{"compound": "La2Ta2O7Br2", "space_group": "C2/m", "method": "HSE06", "calculated Eg (direct) [eV]": 3.64}
{"compound": "Mg2HfSe4", "space_group": "P4122", "method": "r2SCAN+rVV10", "E_form [eV atom⁻¹]": -1.46}
{"compound": "Ba3 Cr2 Mn4 O18 Sr3", "space_group": "P321", "method": "r2SCAN", "shear modulus μ [GPa]": 35, "elastic modulus (E) [GPa]": 93}
{"compound": "As2 Mg4 O1 (010)", "space_group": "Pnma", "method": "r2SCAN+rVV10", "E_surf [J m⁻²]": 1.06}
{"compound": "Ag2 Al1 Ga1 Te4", "space_group": "I-4", "method": "r2SCAN+rVV10", "E_form [eV atom⁻¹]": -0.35}
{"compound": "Au1 Ba8 O88 P16 Ta15", "space_group": "R3", "method": "r2SCAN", "D_calc [g cm⁻³]": 5.59, "energy above the convex hull of competing phases [meV atom⁻¹]": 16, "E_coh per atom [eV atom⁻¹]": 6.33}
{"compound": "As1 I1 Zn2", "space_group": "I-42d", "method": "r2SCAN", "E_form [eV atom⁻¹]": -0.41}
{"compound": "La2 Mo1 O6", "space_group": "I4_1/acd", "method": "r2SCAN+U", "calculated Eg [eV]": 3.08, "experiment": "optical gap = 3.65 eV (at an unstated temperature, by reflection spectroscopy, on a powder)"}
{"compound": "Ti2Nb2SiB6", "space_group": "P-6m2", "method": "r2SCAN", "K0 [GPa]": 247}
{"compound": "Ni4 Sb2 Y1", "space_group": "I4/mcm", "method": "r2SCAN", "K0 [GPa]": 142}
{"compound": "Si8 Ti15 V1", "space_group": "P-3m1", "method": "r2SCAN", "cell volume per atom [Å^3/atom]": 14.8}
{"compound": "SrMn4S5", "space_group": "R-3m", "method": "r2SCAN+rVV10", "E_form [eV atom⁻¹]": -1.31}
{"compound": "Hf1 Mg1 N2 (10-14)", "space_group": "R-3m", "method": "r2SCAN", "E_surf [J m⁻²]": 1.36}
{"compound": "Ca6 Mg2 Sb2 Te5", "space_group": "R-3m", "method": "r2SCAN+rVV10", "cell volume per atom [Å^3/atom]": 30.8}
{"compound": "La2Ni2Al", "space_group": "Immm", "system": "(011) surface", "method": "RPBE", "remark": "on (011), nearest to Al and Ni", "activation barrier Ea for N2(ads) dissociation calculated with the RPBE functional [eV]": 0.32, "final-state energy EFS for N2 dissociation (adjacent fragments, RPBE) [eV]": -1.96}
{"compound": "Mo2 O35 V2 W8", "space_group": "P-1", "method": "r2SCAN+rVV10", "E_form [eV atom⁻¹]": -2.30}
{"compound": "Mo3 N6 Sc2", "space_group": "P6_3/mcm", "method": "r2SCAN", "cell volume per atom [Å^3/atom]": 10.8}
{"compound": "Cd1 Ge2 Ni1 O6 (010)", "space_group": "C2/c", "method": "r2SCAN", "adsorption energy of the undissociated H2 molecule with the r²SCAN meta-GGA [eV]": -0.16}
{"compound": "Ge2 Na3 Sc1 Se6", "space_group": "P-31c", "method": "r2SCAN+rVV10", "shear modulus μ [GPa]": 21, "elastic modulus (E) [GPa]": 52}
{"compound": "Al4 Be3 O9", "space_group": "P-1", "method": "r2SCAN", "cell volume per atom [Å^3/atom]": 8.2}
{"compound": "Be1 Cu2 Ge1 Te4", "space_group": "I-4", "method": "HSEsol", "magnetization M [μ_B/atom]": 0.00}
{"compound": "Li1 Mg1 O6 Sb1 Ti1", "space_group": "R3", "method": "r2SCAN", "K0 [GPa]": 165}
{"compound": "Bi2 Br2 Cu1 La1 O4", "space_group": "Cccm", "method": "HSE06", "cell volume per atom [Å^3/atom]": 19.6}
{"compound": "Ba1 Hf6 N8", "space_group": "Pmm2", "method": "r2SCAN+rVV10", "largest site-resolved magnetic moment [μB]": 0.21, "saturation magnetisation μ_0M_s [T]": 0.00, "energy change from FM to the most stable non-FM ordering [meV per magnetic atom]": -40}
{"compound": "I1 In1 (150)", "space_group": "Cmcm", "method": "r2SCAN+rVV10", "E_surf [J m⁻²]": 0.28}
{"compound": "scheelite LaNbO4", "method": "HSE06", "E_form [eV atom⁻¹]": -3.27}
{"compound": "Al1 Cu1 Li2 S5 Si1", "space_group": "P1", "method": "HSE06", "calculated Eg [eV]": 2.22}
{"compound": "Bi1 K1 Pb2 S2 Se2", "space_group": "R-3m", "method": "HSE06 with spin-orbit coupling", "minimum direct gap minus fundamental gap from HSE06 with spin-orbit coupling [eV]": 0.00, "SOC-induced band gap narrowing (HSE06) [eV]": 0.55}
{"compound": "As1 In1 O6 Si1", "space_group": "P-31c", "system": "V_O (q = 0) center", "method": "HSE06", "M_tot(with vacancy) − M_tot(pristine) [μB]": 0.00}
{"compound": "Ir3 Os3 Re1 (001)", "space_group": "Pbcm", "method": "r2SCAN", "E_surf [J m⁻²]": 2.93}
{"compound": "Hf1 Pt1 Sn1", "space_group": "F-43m", "method": "r2SCAN", "calculated Eg (direct) [eV]": 2.18}
{"compound": "O3 Pb1 Zr1 (0001)", "space_group": "R-3", "method": "r2SCAN", "E_surf [J m⁻²]": 0.05}